{"compound": "VMoGe4", "space_group": "C2/m", "method": "SevenNet-0 (machine-learned potential)", "formation energy from the elements [eV atom⁻¹]": -0.16}
{"compound": "Ti2NiAg", "space_group": "Fm-3m", "method": "PBEsol", "formation energy from the elements [eV atom⁻¹]": -0.03}
{"compound": "NiAuSn2", "space_group": "P-3m1", "method": "r2SCAN", "formation energy from the elements [eV atom⁻¹]": -0.20}
{"compound": "C4Ge2NbSi5", "space_group": "P3m1", "method": "SevenNet-0 (machine-learned potential)", "formation energy from the elements [eV atom⁻¹]": 0.11}
{"compound": "AgAuBa2", "space_group": "P3m1", "method": "MACE-MPA-0 (machine-learned potential)", "formation energy from the elements [eV atom⁻¹]": -0.32}
{"compound": "CGe4Si", "space_group": "P3m1", "method": "GAM", "formation energy from the elements [eV atom⁻¹]": 0.48}
{"compound": "C4Nb2TaV", "space_group": "Pmmm", "method": "LDA", "remark": "doubtful: it includes the strain energy of another functional's geometry", "formation energy from the elements [eV atom⁻¹]": -0.57}
{"compound": "RuO2", "space_group": "P42/mnm", "method": "WC", "remark": "doubtful: it includes the strain energy of another functional's geometry", "formation energy from the elements [eV atom⁻¹]": -1.12, "measured": "formation enthalpy = -305.1 kJ/mol (298 K, Kubaschewski thermochemical tables)"}
{"compound": "Na2S2O5", "space_group": "P21/m", "method": "BLYP", "remark": "doubtful: it includes the strain energy of another functional's geometry", "formation energy from the elements [eV atom⁻¹]": -1.50, "measured": "Na2S2O5 (P21/c): formation enthalpy = -347.4 kcal/mol, or -1.674 eV/atom"}
{"compound": "CoNiTe4", "space_group": "P21/c", "method": "PET-OMat-S (machine-learned potential)", "formation energy from the elements [eV atom⁻¹]": -0.18}
{"compound": "C6NbTa2V3", "space_group": "P4mm", "method": "PBEsol", "formation energy from the elements [eV atom⁻¹]": -0.55}
{"compound": "In2N3Sc", "space_group": "Cmc21", "method": "PBEsol", "formation energy from the elements [eV atom⁻¹]": -0.58}
{"compound": "PdTiZr", "space_group": "P4/nmm", "method": "LDA", "remark": "doubtful: it includes the strain energy of another functional's geometry", "formation energy from the elements [eV atom⁻¹]": -0.45}
{"compound": "AgScGa", "space_group": "P63/mmc", "method": "HSE06", "formation energy from the elements [eV atom⁻¹]": -0.36}
{"compound": "Ge5SiSn4", "space_group": "R3m", "method": "HSE06", "formation energy from the elements [eV atom⁻¹]": 0.07}
{"compound": "Sn3S3Se2Te", "space_group": "P3m1", "method": "r2SCAN+D3(BJ)", "formation energy from the elements [eV atom⁻¹]": -0.15}
{"compound": "Si3Y2", "space_group": "Fdd2", "method": "HSE06", "remark": "doubtful: it includes the strain energy of another functional's geometry", "formation energy from the elements [eV atom⁻¹]": -0.66}
{"compound": "AgHfMgZn", "space_group": "F-43m", "method": "HSE06", "formation energy from the elements [eV atom⁻¹]": -0.09}
{"compound": "AlHfNiPd", "space_group": "F-43m", "method": "HSE06", "remark": "doubtful: it includes the strain energy of another functional's geometry", "formation energy from the elements [eV atom⁻¹]": -0.76}
{"compound": "Ni6P4Sc", "space_group": "P-6m2", "method": "PBEsol", "formation energy from the elements [eV atom⁻¹]": -0.78}
{"compound": "BaAlIn3", "space_group": "I4mm", "method": "PBEsol", "formation energy from the elements [eV atom⁻¹]": -0.36}
{"compound": "CuIn3P2Se2", "space_group": "P-4m2", "method": "LAK", "remark": "doubtful: it includes the strain energy of another functional's geometry", "formation energy from the elements [eV atom⁻¹]": -0.54}
{"compound": "Al3As5GaSc", "space_group": "Imm2", "method": "LDA", "formation energy from the elements [eV atom⁻¹]": -0.51}
{"compound": "C3GeSnTa3", "space_group": "Amm2", "method": "BEEF-vdW", "formation energy from the elements [eV atom⁻¹]": 0.37}